First-principles data

ordered KLiS0.5Se0.5 (space group P4mm) / DFT (LDA) / theoretical largest eigenvalue gap in the neighborhood of the Fermi level: 2.555 eV / theoretical gap between the highest occupied and lowest unoccupied levels: 2.555 eV
monoclinic CdH2O2, zinc at the cadmium position, 1 in 6 / GW (G0W0 from HSE06) / theoretical largest eigenvalue gap in the neighborhood of the Fermi level: 4.337 eV / theoretical gap between the highest occupied and lowest unoccupied levels: 4.337 eV; vs measured: CdH2O2 (P-3m1): band gap 4.45 eV (nanostructure, 40 nm, optical absorption)
ZnSnO3 (zinc tin trioxide) (space group Pnc2) / GW (G0W0 from PBEsol) / theoretical largest eigenvalue gap in the neighborhood of the Fermi level: 2.335 eV / theoretical gap between the highest occupied and lowest unoccupied levels: 2.335 eV; vs measured: ZnSnO3 (phase not stated): band gap 3.5 eV (1e+20 carriers per cm³)
BaI2O6 (space group C2/c), N substituting for O (site 3 of 3), 1 in 24 / DFT-HSE06 / theoretical largest eigenvalue gap in the neighborhood of the Fermi level: 2.496 eV / theoretical gap between the highest occupied and lowest unoccupied levels: 2.496 eV / total spin moment per cell: 1 μ_B / largest local magnetic moment (spin contribution): 0.688 μ_B
Cl2Cu3H6O6Zn (space group P-3m1), silver at the copper position, 1 in 6 / DFT-r2SCAN (remark: doubtful: the result may have an error that comes from the set-up or the analysis) / theoretical largest eigenvalue gap in the neighborhood of the Fermi level: 1.103 eV
BeCd3S4 (space group P-43m), Te substituting for S, 1 in 16 / DFT-PBEsol / theoretical largest eigenvalue gap in the neighborhood of the Fermi level: 1.371 eV / theoretical gap between the highest occupied and lowest unoccupied levels: 1.371 eV
ordered Cd0.8Zn0.2S0.2Se0.8 (space group R3m), neutral vacant cadmium site (site 4 of 4), 30-atom cell / DFT-r2SCAN (remark: doubtful: the moment doesn't fit the electron count, so bands are partly filled on this k-mesh) / theoretical largest eigenvalue gap in the neighborhood of the Fermi level: 1.157 eV / theoretical gap between the highest occupied and lowest unoccupied levels: 0.000 eV
Br4I2Rb2Te (space group I4/m), selenium at the bromine position, 1 in 20 / mBEEF / theoretical largest eigenvalue gap in the neighborhood of the Fermi level: 1.315 eV / theoretical gap between the highest occupied and lowest unoccupied levels: 0.616 eV
Cd3O12Sn3W (space group R3), neutral vacant tin site, 38-atom cell / BLYP / theoretical largest eigenvalue gap in the neighborhood of the Fermi level: 1.032 eV / theoretical gap between the highest occupied and lowest unoccupied levels: 0.074 eV
Ba4BrFN2 (space group R-3m), germanium at the nitrogen position, 1 in 8 / DFT-HSE06 / theoretical largest eigenvalue gap in the neighborhood of the Fermi level: 0.483 eV / theoretical gap between the highest occupied and lowest unoccupied levels: 0.223 eV / total spin moment per cell: 1 μ_B / largest local magnetic moment (spin contribution): 0.319 μ_B
chalcopyrite magnesium silicon arsenide, rhenium at the magnesium position, 1 in 16 / DFT-PBEsol / theoretical largest eigenvalue gap in the neighborhood of the Fermi level: 0.328 eV / theoretical gap between the highest occupied and lowest unoccupied levels: 0.000 eV; vs measured: undoped MgSiAs2 (I-42d): band gap 1.83 eV
B3N6NaSr4 (space group Im-3m), neutral vacant strontium site, 28-atom cell / EV93 (remark: doubtful: the moment doesn't fit the electron count, so bands are partly filled on this k-mesh) / theoretical largest eigenvalue gap in the neighborhood of the Fermi level: 2.925 eV / theoretical gap between the highest occupied and lowest unoccupied levels: 0.000 eV
As6Ga4In3P (space group P1), neutral vacant gallium site (site 4 of 4), 28-atom cell / DFT-r2SCAN (remark: doubtful: the moment doesn't fit the electron count, so bands are partly filled on this k-mesh) / theoretical largest eigenvalue gap in the neighborhood of the Fermi level: 0.393 eV / theoretical gap between the highest occupied and lowest unoccupied levels: 0.000 eV
Cd6S5Se (space group P-4m2), zinc at the cadmium position (site 1 of 3), 1 in 12 / DFT-HSE06 / theoretical largest eigenvalue gap in the neighborhood of the Fermi level: 1.984 eV / theoretical gap between the highest occupied and lowest unoccupied levels: 1.984 eV
delafossite copper indium oxide, arsenic at the oxygen position, 1 in 14 / B3PW91 / theoretical largest eigenvalue gap in the neighborhood of the Fermi level: 1.040 eV / theoretical gap between the highest occupied and lowest unoccupied levels: 0.000 eV / total spin moment per cell: 1 μ_B / largest local magnetic moment (spin contribution): 0.230 μ_B
BaCrO4 (barium chromate(VI)) (space group Pnma), vanadium at the chromium position, 1 in 8 / DFT-HSE06 / theoretical largest eigenvalue gap in the neighborhood of the Fermi level: 2.279 eV / theoretical gap between the highest occupied and lowest unoccupied levels: 2.279 eV / total spin moment per cell: 1 μ_B / largest local magnetic moment (spin contribution): 0.750 μ_B; vs measured: undoped BaCrO4 (Pnma): band gap 2.63 eV
MgZn2Te3 (space group P21), Au substituting for Zn (site 1 of 2), 1 in 8 / DFT-HSE06 / theoretical largest eigenvalue gap in the neighborhood of the Fermi level: 1.887 eV / theoretical gap between the highest occupied and lowest unoccupied levels: 0.000 eV
ordered In0.5Al0.5P0.5Sb0.5 (space group P3m1) / r2SCAN50 / theoretical largest eigenvalue gap in the neighborhood of the Fermi level: 2.814 eV / theoretical gap between the highest occupied and lowest unoccupied levels: 2.814 eV
Ni3O6Pt (space group R3), neutral platinum antisite on the nickel site (site 2 of 3), 40-atom cell / DFT-HSE06 / theoretical largest eigenvalue gap in the neighborhood of the Fermi level: 0.540 eV / theoretical gap between the highest occupied and lowest unoccupied levels: 0.484 eV / total spin moment per cell: 4 μ_B / largest local magnetic moment (spin contribution): 1.729 μ_B
O8Ta2Zn3 (space group C2/c), phosphorus at the oxygen position (site 4 of 4), 1 in 16 / DFT-PBEsol (remark: doubtful) / theoretical largest eigenvalue gap in the neighborhood of the Fermi level: 1.146 eV; vs measured: undoped O8Ta2Zn3 (C2/c): band gap 4.5 eV (powder, UV-Vis diffuse reflectance)
Sc2S3 (discandium trisulfide) (space group C2/c), neutral vacant scandium site (site 1 of 2), 30-atom cell / DFT-HSE06 / theoretical largest eigenvalue gap in the neighborhood of the Fermi level: 1.283 eV / theoretical gap between the highest occupied and lowest unoccupied levels: 0.129 eV / total spin moment per cell: 3 μ_B / largest local magnetic moment (spin contribution): 0.404 μ_B; vs measured: undoped Sc2S3 (Fddd): band gap 2.53 eV (powder, diffuse reflection spectroscopy)
ordered SnS1.5Se0.25Te0.25 (space group Cm), neutral selenium antisite on the sulfur site (site 1 of 4), 24-atom cell / DFT-HSE06 / theoretical largest eigenvalue gap in the neighborhood of the Fermi level: 0.936 eV / theoretical gap between the highest occupied and lowest unoccupied levels: 0.936 eV
Be2SeTe (space group I-42d) / DSH / theoretical largest eigenvalue gap in the neighborhood of the Fermi level: 3.337 eV / theoretical gap between the highest occupied and lowest unoccupied levels: 3.337 eV
Hg5Mg2Te7 (space group Cm) / PBE0 / theoretical largest eigenvalue gap in the neighborhood of the Fermi level: 0.943 eV / theoretical gap between the highest occupied and lowest unoccupied levels: 0.943 eV
AtCsMnO6 (space group P312), neutral copper interstitial, 27-atom cell / DFT-HSE06 / theoretical largest eigenvalue gap in the neighborhood of the Fermi level: 1.282 eV / theoretical gap between the highest occupied and lowest unoccupied levels: 0.000 eV / total spin moment per cell: 8 μ_B / largest local magnetic moment (spin contribution): 2.885 μ_B
ordered Ge0.9Si0.1 (space group I-4), neutral hydrogen interstitial, 40-atom cell / DFT-HSE06 / theoretical largest eigenvalue gap in the neighborhood of the Fermi level: 0.683 eV / theoretical gap between the highest occupied and lowest unoccupied levels: 0.000 eV
Cd2HgS3 (space group Cm) / PBEsol+D3 / theoretical largest eigenvalue gap in the neighborhood of the Fermi level: 0.659 eV / theoretical gap between the highest occupied and lowest unoccupied levels: 0.659 eV
AtCoO6Sr (space group P312) / DFT-HSE06 / theoretical largest eigenvalue gap in the neighborhood of the Fermi level: 2.331 eV / theoretical gap between the highest occupied and lowest unoccupied levels: 2.331 eV
Ag2S3Si (space group Cc), platinum at the silver position (site 1 of 2), 1 in 12 / HSE12 (remark: doubtful) / theoretical largest eigenvalue gap in the neighborhood of the Fermi level: 1.637 eV
cubic tin(IV) oxide (space group Pa-3), tungsten at the tin position, 1 in 8 / DFT-HSE06 (remark: doubtful: the moment doesn't fit the electron count, so bands are partly filled on this k-mesh) / theoretical largest eigenvalue gap in the neighborhood of the Fermi level: 2.173 eV / theoretical gap between the highest occupied and lowest unoccupied levels: 0.000 eV / total spin moment per cell: 1.75 μ_B / largest local magnetic moment (spin contribution): 1.376 μ_B; vs measured: SnO2 (phase not stated): band gap 3.5 eV (approximate value, undoped n-type)
CuAu-ordered copper indium disulfide (space group P-4m2), antimony at the indium position, 12.5% Sb / TASK / theoretical largest eigenvalue gap in the neighborhood of the Fermi level: 1.181 eV / theoretical gap between the highest occupied and lowest unoccupied levels: 1.181 eV; vs measured: undoped CuInS2 (I-42d): band gap 1.53 eV (bulk)
ordered In0.75Ga0.25P0.75As0.25 (space group P3m1) / HSEsol / theoretical largest eigenvalue gap in the neighborhood of the Fermi level: 0.770 eV / theoretical gap between the highest occupied and lowest unoccupied levels: 0.770 eV